* CdBe4MgAs4 (P-3m1, trigonal): HSE volume 16.3 Å³/atom
* CuN2I2 (C2/m, monoclinic): r²SCAN density 3.72 g/cm³, cohesive energy 3.24 eV/atom
* Mg3Mn5O12 (P1): GGA-PBE lead of parallel spins over the best other order -75 meV per magnetic atom
* Na4SiO4 (P-1, triclinic): r²SCAN formation energy -2.28 eV/atom [measured: formation enthalpy -507.25 kcal/mol (298 K)]
* rhombohedral Fe17Gd2: GGA-PBE formation energy 0.00 eV/atom [measured: formation enthalpy -43.6 kJ/mol (at 298 K, by solution calorimetry)]
* CoCuF6 (C2/c, monoclinic): r²SCAN+U energy above competing phases 12 meV/atom
* Y2BaF8 (C2/m, monoclinic): HSE computed band gap 9.54 eV
* RhLa2O4 (Cmce, orthorhombic): r²SCAN volume 14.6 Å³/atom
* CrK3O8 (I-42m, tetragonal): GGA-PBE magnetic moment 0.00 μB/atom
* Th2SeS3 (P2_1/m, monoclinic): HSE computed least direct gap 1.27 eV
* Sr2MnFeO6 (Cc): r²SCAN+U computed band gap 0.71 eV
* Mo6HgSe2S6 (R-3, rhombohedral): r²SCAN magnetic moment 0.00 μB/atom
* MnRh2Bi (Fm-3m): r²SCAN magnetic moment 1.45 μB/atom
* RbCrCl3 (Pm-3m): GGA-PBE formation energy -1.42 eV/atom
* CsBiHf2O6 (Pmc21), compare: mixture: RPBE against the same mixture energy in RPBE above the mixture of its competing phases 43 meV per atom
* Mg2GeO4 (Fd-3m): r²SCAN computed band gap 4.12 eV [measured: Mg2GeO4 (spinel, Fd-3m): optical gap 5.1 eV (film, spectroscopic ellipsometry)]
* SnNi2Ce2 (Immm, orthorhombic): r²SCAN formation energy -0.50 eV/atom
* GaAl2P3 (P-4m2): r²SCANh magnetic moment 0.00 μB/atom
* VMnO4 (Pnc2, orthorhombic): r²SCAN density 4.92 g/cm³, energy above competing phases 38 meV/atom, cohesive energy 5.52 eV/atom, states at Fermi level 0.22 per eV per atom
* Cu7O8 (Immm, orthorhombic): r²SCAN density 5.21 g/cm³, energy above competing phases 58 meV/atom, cohesive energy 3.99 eV/atom, states at Fermi level 0.30 per eV per atom
* UCaF6 (Pmma, orthorhombic): r²SCAN volume 12.4 Å³/atom
* Ni3CuO4 (Pm-3m, cubic): r²SCAN+U magnetic moment 0.00 μB/atom
* CoMnBaP2 (P4/mmm, tetragonal): r²SCAN (remark: the magnetic order is undecided) largest atomic moment 3.60 μB, magnetisation 0.00 T, size of the spin polarisation at Fermi level 0.0 %, lead of parallel spins over the best other order -254 meV per magnetic atom
* Mg2YF7 (P-31m, trigonal): r²SCAN magnetic moment 0.00 μB/atom
* MgCdSiS4 (I-4): r²SCAN computed band gap 3.06 eV
* Sn4Mo4Ta (I4/m, tetragonal): r²SCAN shear modulus 68 GPa, Young's modulus 173 GPa
* H2Si2O3 (I2_13, cubic): GGA-PBE magnetic moment 0.00 μB/atom
* B2 CaO: r²SCAN0 magnetic moment 0.00 μB/atom
* Os4GdB4 (P4_2/n, tetragonal): r²SCAN formation energy -0.42 eV/atom
* ZnRu2LiP2 (P4mm, tetragonal): a learned potential, which relaxed it where DFT didn't volume, as a learned potential alone relaxes it 14.59 Å³ per atom, formation energy, as a learned potential alone relaxes it -0.544 eV per atom, energy above rivals, as a learned potential alone relaxes it 28 meV per atom
* Au2GaBS4 (I222): r²SCAN density 6.10 g/cm³, energy above competing phases 36 meV/atom, cohesive energy 3.88 eV/atom
* Hg3Au2S4 (Pban): HSE computed least direct gap 2.36 eV